DFT results

1. TlLu2Ga3O9 (space group P63cm), temperature: 300: Boltzmann equation in PET-MAD, on a structure that the potential relaxed and DFT didn't average lattice thermal conductivity at 300 K from the Boltzmann transport equation with a machine-learned potential 9.68 W/m·K, highest principal lattice thermal conductivity at 300 K from the Peierls–Boltzmann equation with a machine-learned force field 11.35 W/m·K, smallest eigenvalue of κ_lat (ML potential, phonon BTE, T = 300 K) 8.84 W/m·K, highest-to-lowest directional ratio of lattice thermal conductivity κl at 300 K obtained by solving the BTE with a machine learning potential (MLP) 1.28, isotropic average of κl at 300 K in the absence of isotopic disorder (MLFF-based Boltzmann transport calculation) 9.81 W/m·K, mean frequency-normalised phonon linewidth at 300 K from MLIP-based Boltzmann transport 2.4 %
2. CsCl-type thallium(I) bromide (space group Pm3̄m): r²SCAN high-frequency dielectric constant ε∞ 5.67 [experimental value: electronic permittivity 5.34 (290 K)]
3. tetragonal In₂Te (space group P4/nmm): PBEsol magnetic moment per atom 0.00 Bohr magnetons per atom
4. rhombohedral NaSc₄Se₅ (space group R3m), wavelength: 633, thickness: 200: PBEsol, for the best-conducting or the mean polarisation (remark: above a zero of ε1 at 1.69 eV that is too damped to count) lowest plasmon energy (best-conducting or mean polarization) 17.69 eV
5. CsTlI3 (space group Cm): r²SCAN V/N 50.2 A^3/atom
6. monoclinic B₂TeO₆ (space group P2₁/c): r²SCAN V/N 9.6 A^3/atom
7. cubic MnFeAl₂ (space group Fm3̄m): PBE heat of formation -0.25 eV atom⁻¹
8. Hg3ZrTe2Br6 (space group P63mc), no spin: r2SCAN+rVV10 density ρ 5.86 g/cm^3, cohesive energy (E_coh) 2.76 eV atom⁻¹
9. orthorhombic PdSiS (space group Pca2₁): r2SCAN+rVV10 heat of formation -0.58 eV atom⁻¹
10. SrBe3P3 (space group Pm-3n): PBEsol V/N 16.1 A^3/atom
11. hexagonal lithium iodide (space group P6₃mc): r2SCAN+rVV10 magnetic moment per atom 0.00 Bohr magnetons per atom
12. β-vanadium(V) oxide (space group P2₁/m): r2SCAN+rVV10 lowest optical phonon frequency 100 1/cm, highest zone-centre phonon wavenumber with the longitudinal-optical (LO) correction 1123 1/cm
13. hexagonal Lu₂GeC (space group P6₃/mmc): r2SCAN+rVV10 heat of formation -0.69 eV atom⁻¹
14. orthorhombic cadmium pyroniobate (space group Ima2): r²SCAN (remark: without LO-TO splitting) highest phonon wavenumber at q = 0 (without LO–TO splitting) 894 1/cm
15. CaPt2 (space group P63/mmc): r²SCAN solar-weighted absorptance of a planar surface 41 %, plasmonic FOM (−Re ε/Im ε) at 633 nm 0.27, reflectance at 633 nm 59 %, T_vis (daylight, 10 nm thick film) 27 %
16. orthorhombic PO₂ (space group Pnma): HSE06 theoretical E_gap 6.85 eV